Calculated properties

Crystal & Symmetry & System & Theory & Remark & Result & expt. \\
\hline
Hf2Se6Sn & No. 162 & - & r²SCAN+D3(BJ) & - & unit-cell parameter a 6.545 Å; unit cell dimension c 6.261 Å; crystallographic density D_x 6.788 g/cc; mean nearest-neighbour (NN) spacing 2.677 Å & - \\
Fe2Ga4Sc & No. 139 & at 2 gigapascals & DFT (PBEsol) & - & unit-cell parameter a 6.268 Å; unit cell dimension c 4.946 Å; crystallographic density D_x 7.444 g/cc; mean nearest-neighbour (NN) spacing 2.520 Å; minimum first-shell distance around Fe 2.473 Å; longest Fe bond length in the first coordination shell 2.576 Å & - \\
α-rhombohedral B & - & ε_[11-20] = -0.8%, uniaxial & HSE06 hybrid DFT & - & unit-cell parameter a 4.874 Å; unit cell dimension c 12.50 Å; crystallographic density D_x 2.525 g/cc; mean nearest-neighbour (NN) spacing 1.714 Å; minimum first-shell distance around B 1.664 Å; longest B bond length in the first coordination shell 1.998 Å & unstrained B (α-rhombohedral, R-3m): a = 4.91, c = 12.57 Å, density 2.45 g/cm³ \\
Ag2O3 & No. 43 & under biaxial strain of -1% in the (100) plane & r2SCAN meta-GGA & - & unit-cell parameter a 10.59 Å; b-axis length 12.79 Å; unit cell dimension c 3.644 Å; crystallographic density D_x 7.100 g/cc; mean nearest-neighbour (NN) spacing 1.982 Å; minimum first-shell distance around Ag 1.962 Å & Ag2O3 (Fdd2): a = 10.49, b = 12.869, c = 3.664 Å (diffraction, on the paper's own axes); unstrained Ag2O3 (Fdd2): density 7.084 g/cm³ \\
CHfSiW & No. 160 & at 5 gigapascals & r2SCAN meta-GGA & - & unit-cell parameter a 3.217 Å; unit cell dimension c 18.61 Å; crystallographic density D_x 12.02 g/cc; mean nearest-neighbour (NN) spacing 2.276 Å; minimum first-shell distance around Hf 2.233 Å; longest Hf bond length in the first coordination shell 2.233 Å & - \\
Fe5PdPt4 & No. 47 & at 8 gigapascals & DFT (PBEsol) & - & unit-cell parameter a 2.653 Å; b-axis length 3.672 Å; unit cell dimension c 13.27 Å; crystallographic density D_x 14.97 g/cc; mean nearest-neighbour (NN) spacing 2.623 Å; minimum first-shell distance around Fe 2.616 Å & - \\
BrHOSr & No. 186 & - & r2SCAN meta-GGA & - & unit-cell parameter a 4.195 Å; unit cell dimension c 10.59 Å; crystallographic density D_x 3.797 g/cc; mean nearest-neighbour (NN) spacing 1.842 Å & - \\
CF-type Al2CaO4 & - & at 12 gigapascals & r2SCAN meta-GGA & - & unit-cell parameter a 8.744 Å; b-axis length 2.821 Å; unit cell dimension c 10.15 Å; crystallographic density D_x 4.192 g/cc; mean nearest-neighbour (NN) spacing 1.943 Å; minimum first-shell distance around O 1.863 Å & Al2CaO4 (Pnma): a = 8.92, b = 2.871, c = 10.316 Å (powder, X-ray diffraction, on the paper's own axes); Al2CaO4 (krotite, P21/c) at ambient pressure: density 2.94 g/cm³ \\
Hg2MgS3 & No. 9 & ε_[010] = +2.4%, uniaxial & HSE06 hybrid DFT & - & unit-cell parameter a 7.058 Å; b-axis length 12.66 Å; unit cell dimension c 7.081 Å; crystallographic density D_x 5.775 g/cc; mean nearest-neighbour (NN) spacing 2.494 Å; minimum first-shell distance around S 2.455 Å & - \\
B2 RuTa & No. 221 & - & r2SCAN meta-GGA & - & unit-cell parameter a 3.159 Å; crystallographic density D_x 14.86 g/cc; mean nearest-neighbour (NN) spacing 2.736 Å & a = 3.187 Å (diffraction); RuTa (L1_0, P4/mmm): density 14.83 g/cm³ \\
CdCl6K4 & No. 167 & under biaxial strain of +1.5% in the (0001) plane & HSE06 hybrid DFT & - & unit-cell parameter a 12.43 Å; unit cell dimension c 14.91 Å; crystallographic density D_x 2.405 g/cc; mean nearest-neighbour (NN) spacing 2.865 Å; minimum first-shell distance around Cd 2.661 Å; longest Cd bond length in the first coordination shell 2.661 Å & unstrained CdCl6K4 (CdCl6K4 type, R-3c): a = 12.105, c = 14.909 Å; unstrained CdCl6K4 (R-3c): density 2.655 g/cm³ (single crystal, 293 K, flotation) \\
CN6O & No. 62 & under biaxial strain of +2.25% in the (001) plane & r²SCAN+D3(BJ) & doubtful: the pseudopotential, basis or grid may have caused an error & unit-cell parameter a 5.492 Å; b-axis length 5.631 Å; unit cell dimension c 13.69 Å; crystallographic density D_x 1.758 g/cc & CN6O (Pnma): a = 5.431, b = 5.797, c = 13.8 Å (150 K, diffraction, on the paper's own axes) \\
Pt2Al3 & P63/mmc & at 6 GPa & r2SCAN meta-GGA & - & unit-cell parameter a 3.853 Å; unit cell dimension c 12.70 Å; crystallographic density D_x 9.584 g/cc; mean nearest-neighbour (NN) spacing 2.481 Å & Pt2Al3 (phase not stated) at ambient pressure: density 9.862 g/cm³ (phase stable below 1794 K, X-ray) \\
BaSbSr & No. 139 & - & r2SCAN meta-GGA & - & unit-cell parameter a 5.079 Å; unit cell dimension c 18.50 Å; crystallographic density D_x 4.826 g/cc; mean nearest-neighbour (NN) spacing 3.417 Å & - \\
CKN & No. 160 & at 20 gigapascals & HSE06 hybrid DFT & - & unit-cell parameter a 4.588 Å; unit cell dimension c 6.527 Å; crystallographic density D_x 2.727 g/cc; mean nearest-neighbour (NN) spacing 1.650 Å; minimum first-shell distance around K 2.626 Å; longest K bond length in the first coordination shell 2.738 Å & CKN (cubic, Fm-3m) at ambient pressure: density 1.52 g/cm³ (298 K) \\
CdN3TaZn & No. 8 & - & r2SCAN meta-GGA & - & unit-cell parameter a 5.929 Å; b-axis length 10.16 Å; unit cell dimension c 11.19 Å; crystallographic density D_x 7.897 g/cc; mean nearest-neighbour (NN) spacing 1.997 Å; cell angle beta (conventional cell) 90.35 deg & - \\
ZrSeTe & C2/m & +1.6% uniaxial strain along [010] & r²SCAN+D3(BJ) & - & unit-cell parameter a 14.39 Å; b-axis length 3.954 Å; unit cell dimension c 6.708 Å; crystallographic density D_x 5.736 g/cc; mean nearest-neighbour (NN) spacing 2.757 Å; minimum first-shell distance around Zr 2.682 Å & - \\
As2Mo & No. 36 & under biaxial strain of +1% in the (001) plane & r2SCAN meta-GGA & - & unit-cell parameter a 3.309 Å; b-axis length 11.89 Å; unit cell dimension c 5.283 Å; crystallographic density D_x 7.857 g/cc; mean nearest-neighbour (NN) spacing 2.472 Å; minimum first-shell distance around As 2.408 Å & - \\
C4MnNS5 & No. 15 & at 1 gigapascals & rVV10 & - & unit-cell parameter a 12.50 Å; b-axis length 6.883 Å; unit cell dimension c 10.76 Å; crystallographic density D_x 2.060 g/cc; mean nearest-neighbour (NN) spacing 1.565 Å; minimum first-shell distance around Mn 1.704 Å & - \\
S & No. 14 & under biaxial strain of -1% in the (010) plane & r²SCAN+D3(BJ) & - & unit-cell parameter a 9.621 Å; b-axis length 7.778 Å; unit cell dimension c 9.225 Å; crystallographic density D_x 2.211 g/cc; mean nearest-neighbour (NN) spacing 2.002 Å; minimum first-shell distance around S 1.975 Å & S (P21/c): a = 9.68, b = 7.641, c = 9.409 Å (163 K, X-ray structure analysis, on the paper's own axes); unstrained S (monoclinic, P21/c): density 2 g/cm³ (298 K) \\
CrFeSe6Sr2 & No. 225 & at 8 gigapascals & DFT (PBEsol) & - & unit-cell parameter a 9.376 Å; crystallographic density D_x 6.100 g/cc; mean nearest-neighbour (NN) spacing 2.528 Å; minimum first-shell distance around Cr 2.362 Å; longest Cr bond length in the first coordination shell 2.362 Å; ΔV/V -9.952 % & - \\
Co3NiSi4Zr4 & No. 121 & under biaxial strain of +1.5% in the (001) plane & DFT (PBEsol) & - & unit-cell parameter a 5.843 Å; unit cell dimension c 11.38 Å; crystallographic density D_x 6.093 g/cc; mean nearest-neighbour (NN) spacing 2.499 Å; minimum first-shell distance around Co 2.494 Å; longest Co bond length in the first coordination shell 2.511 Å & - \\
S4Sc4Se & No. 12 & - & r2SCAN meta-GGA & - & unit-cell parameter a 12.45 Å; b-axis length 3.716 Å; unit cell dimension c 9.177 Å; crystallographic density D_x 3.502 g/cc; mean nearest-neighbour (NN) spacing 2.562 Å; cell angle beta (conventional cell) 120.2 deg & - \\
C3Hf2Nb2 & No. 12 & - & r2SCAN meta-GGA & - & unit-cell parameter a 10.80 Å; b-axis length 3.235 Å; unit cell dimension c 5.507 Å; crystallographic density D_x 10.26 g/cc; mean nearest-neighbour (NN) spacing 2.199 Å; cell angle beta (conventional cell) 103.1 deg & - \\